First-principles data

MACE-MPA-0 (machine-learned potential) predicts that Co$_{4}$ZnAl$_{5}$ in P4/mmm, no. 123 has a volume of 12.3 A^3/atom.

DFT-r2SCAN predicts that Cu4InSb in F-43m has a volume of 15.4 A^3/atom.

DFT-r2SCAN predicts that La$_{2}$I$_{5}$ in P2$_{1}$/m, no. 11 has a volume of 41.6 A^3/atom. When La2I5 (P21/m) is measured, the volume is 39.52 Å³/atom (293 K, diffraction).

SevenNet-0 (machine-learned potential) gives Zr$_{4}$InC$_{2}$S in P$\bar{6}$m2, no. 187 a volume of 17.1 A^3/atom.

HISS gives Sc$_{4}$SnSe$_{3}$ in Cmmm, no. 65 a volume of 21.5 A^3/atom.

DFT-r2SCAN predicts that RuNiSi in Pnma, no. 62 has a volume of 11.8 A^3/atom.

MACE-MPA-0 (machine-learned potential) predicts that SrCaAuAl in Amm2 has a volume of 29.7 A^3/atom.

DFT-HSE06 predicts that hexagonal YGaO$_{3}$ in P6$_{3}$cm, no. 185 has a volume of 12.3 A^3/atom.

MACE-MPA-0 (machine-learned potential) gives RhPd$_{4}$Ni$_{4}$ in I4/mmm, no. 139 a volume of 13.4 A^3/atom.

r2SCAN+rVV10 predicts that PbBi$_{2}$TeSe$_{3}$ in P2/m, no. 10 has a volume of 30.6 A^3/atom.

DFT-r2SCAN gives TiAg$_{4}$ in Immm, no. 71 a volume of 17.0 A^3/atom.

DFT-r2SCAN predicts that Mo3WSi4Ge4 in Immm has a volume of 14.2 A^3/atom.

DFT-PBEsol gives Y$_{2}$MnFe$_{3}$Ge$_{4}$ in C222, no. 21 a volume of 15.7 A^3/atom.

PET-OMat-S (machine-learned potential) gives Nb4Pd7Pt5 in Cm a volume of 15.8 A^3/atom.

r2SCAN+SOC predicts that BaPt$_{2}$Cu$_{3}$ in P6/mmm, no. 191 has a volume of 17.8 A^3/atom.

DFT-PBEsol gives V5Cr3 in P4/mmm a volume of 12.2 A^3/atom.

DFT-r2SCAN predicts that Ca2ZrSnPN3 in Pm has a volume of 16.0 A^3/atom.

DFT-r2SCAN gives Ni6InSn in P-6m2 a volume of 12.6 A^3/atom.

PET-OMAD-S (machine-learned potential) predicts that Ti6C2N in P42/mnm has a volume of 12.5 A^3/atom.

DFT-PBEsol gives Sr$_{2}$Ag$_{2}$TeSBr$_{2}$ in Imma, no. 74 a volume of 25.5 A^3/atom.

DFT-PBEsol predicts that Sc$_{3}$AuIn$_{2}$ in P4/mmm, no. 123 has a volume of 20.8 A^3/atom.

r2SCAN+D3(BJ) gives Ag$_{2}$BrI in P6$_{3}$mc, no. 186 a volume of 29.5 A^3/atom.

PET-OMat-S (machine-learned potential) gives CsIBr2 in R-3m a volume of 44.2 A^3/atom.

DFT-PBEsol gives MgYTl in P$\bar{6}$2m, no. 189 a volume of 24.6 A^3/atom. When it is measured, the volume is 24.92 Å³/atom (diffraction).